Computed values

Compound & Symmetry & System & Theory & Remark & Result & observed \\
\hline
Sc$_{3}$HfAl$_{8}$ & P3m1 & neutral C at an interstitial site, simulation box of 36 atoms & optPBE-vdW & - & density of states within about 0.4 eV of the Fermi energy 0.488 states/eV per atom & - \\
Sc2MgS4 & Fd-3m & - & DFT-r2SCAN & - & volume 22 Å^3/atom & volume 21.43 Å³/atom (diffraction) \\
In$_{4}$N$_{2}$PAs & P1 & - & PET-MAD-S 1.6 (machine-learned potential) & - & volume 21 Å^3/atom & - \\
Ti$_{5}$RuFe$_{4}$ & P4/mmm & Nb-on-Ti substitution (site 1 of 3), 1 of 20 replaced & r2SCAN+rVV10 & - & ΔE$_{sub}$ 0.9 eV & - \\
Ti2W2C3 & R3m & Hf substituting for Ti (3-fold site), 1 in 8 & DFT-r2SCAN & - & ΔE$_{sub}$ 0.2 eV & - \\
YCoGa & P-62m & (10-10) facet, thickness t = 11.9 Å & DFT-r2SCAN & - & mean NN distance 2.598 Å; film thickness measured between the outermost atomic centers 10.60 Å; shortest interatomic distance 2.497 Å & - \\
ordered Cu$_{2}$MgSi$_{0.5}$Ge$_{0.5}$S$_{4}$ & Amm2 & - & PET-OMAD-S+D3(BJ) (machine-learned potential) & - & volume 18 Å^3/atom & - \\
TiPdSi & P-62m & - & DFT-PBEsol & - & density of states within about 0.4 eV of the Fermi energy 0.628 states/eV per atom & - \\
barium aluminum sulfide & I422 & (100) facet, thickness t = 3.8 Å & PBEsol+D3(BJ) & doubtful: it includes the strain energy of another functional's geometry & surface energy σ 0.5 J m-2 & - \\
Mn$_{2}$Fe$_{5}$ & P-1 & - & GAM & - & density of states within about 0.4 eV of the Fermi energy 1.026 states/eV per atom; spin polarization P close to the Fermi level -69.38 %; maximum spin magnetic moment on a single atom 3.583 μ_B & - \\
HfIrCu$_{4}$ & F-43m & neutral Cu vacancy, simulation box of 24 atoms & DFT-HSE06 & - & density of states within about 0.4 eV of the Fermi energy 0.495 states/eV per atom & - \\
Cd2HgTe3 & Cmc21 & (010) surface, 11.9 Å film & DFT-PBEsol & - & CBM depth below vacuum 4.2 eV & - \\
Y3ScAl4 & P4/mmm & (110) surface, 12.4 Å film & AM05 & - & density of states within about 0.2 eV of the Fermi energy 0.555 states/eV per atom & - \\
AgCNS & Pnnm & Se-on-N substitution, x_Se = 25% & DFT-HSE06 & - & unit cell dimension a 7.460 Å; lattice parameter b 11.89 Å; lattice constant c 4.207 Å; mean distance between the dopant and the closest atom 1.751 Å; change in average atomic volume 5.659 % & - \\
Mn$_{2}$FeCo & Pmm2 & Re-on-Mn substitution (next to 2 Co, 4 Fe and 6 Mn), 1 of 16 replaced & DFT-HSE06 & - & density of states within about 0.4 eV of the Fermi energy 0.738 states/eV per atom & - \\
Fe$_{2}$Co$_{5}$Si & Pbam & (100) facet, thickness t = 4.8 Å & DFT-PBEsol & - & work function 4.4 eV & - \\
scheelite scandium orthovanadate & - & Li-on-vanadium substitution, 1 of 10 replaced & DFT-HSE06 & - & unit cell dimension a 4.868 Å; lattice constant c 10.61 Å; average nearest-neighbor distance at the 4-coordinate dopant site 1.903 Å; change in average atomic volume 0.888 % & - \\
FeRu2B3 & R32 & - & DFT-HSE06 & - & E$_{form}$ -0.1 eV atom⁻¹ & - \\
ordered Cd$_{0.75}$Zn$_{0.25}$S$_{0.25}$Se$_{0.75}$ & Pm & neutral Se vacancy (site 3 of 3), 32-atom simulation cell, with respect to the elemental phases & r2SCAN+D4 & doubtful: it includes the strain energy of another functional's geometry & formation enthalpy 2.6 eV & - \\
4H-carborundum & - & As-on-C substitution (site 2 of 2), x_As = 6.25% & TASK & - & calculated max. energy gap near E$_{F}$ 0.552 eV; calculated energy gap between occupied and unoccupied states 0.000 eV & undoped SiC (4H, P63mc): band gap 3.2 eV (300 K) \\
Mo5Sb4 & I4/m & Sn substituting for Sb, 1 in 12 & DFT-r2SCAN & - & unit cell dimension a 10.16 Å; lattice constant c 3.439 Å; average nearest-neighbor distance at the 6-coordinate dopant site 2.817 Å; change in average atomic volume -0.380 % & - \\
ScTiN & Pnma & (100) facet, thickness t = 10.6 Å & PET-OMAD-S (machine-learned potential) & doubtful: the cells may differ in a second way, such as a distortion that only some of them made, so their differences needn't come from the stated change & surface energy σ 1.7 J m-2 & - \\
Ti$_{35}$Sn & P6/mmm & - & DFT-HSE06 & - & density of states within about 0.4 eV of the Fermi energy 0.625 states/eV per atom & - \\
ordered Hf$_{0.75}$Zr$_{0.25}$O$_{2}$ & P-42m & neutral native Hf interstitial, 24-atom simulation cell, with respect to the elemental phases & DFT-PBEsol & - & formation enthalpy 4.2 eV & - \\
MoCo2 & - & (001) film, about 8 Å thick ({0001} on the underlying hexagonal axes), with Ru for the outermost Co & HISS & - & work function 5.1 eV & - \\
palladium & R-3m & - & DFT-PBEsol & - & volume 15 Å^3/atom & Pd (Fm-3m): volume 14.71 Å³/atom (diffraction) \\
Co8Pt3 & C2/m & (100) surface, 7.8 Å film & r2SCAN+rVV10 & - & net magnetization 1.6 Bohr magnetons per atom & - \\
Hf$_{2}$Ti$_{2}$Al$_{3}$ & Cmmm & neutral Hf vacancy, 28-atom simulation cell, with respect to the elemental phases & DFT-HSE06 & doubtful: it includes the strain energy of another functional's geometry & formation enthalpy 4.1 eV & - \\
CaCu2Al & P63/mmc & (10-10) surface, 10.9 Å film & DFT-HSE06 & doubtful: it includes the strain energy of another functional's geometry & surface energy σ 1.3 J m-2 & - \\
Mg4Co & I4/m & neutral Mg interstitial, 60-atom cell & DFT-r2SCAN & - & density of states within about 0.4 eV of the Fermi energy 0.443 states/eV per atom; spin polarization P close to the Fermi level -28.81 %; net spin magnetic moment per cell 12.04 μ_B; maximum spin magnetic moment on a single atom 1.569 μ_B & - \\
LaYSc$_{6}$ & P-6m2 & - & DFT-HSE06 & - & incompressibility 47 GPa & - \\
Hg$_{3}$SSe$_{2}$ & Cc & (010) facet, thickness t = 12.8 Å & HSEsol & - & calculated direct band gap 0.927 eV & - \\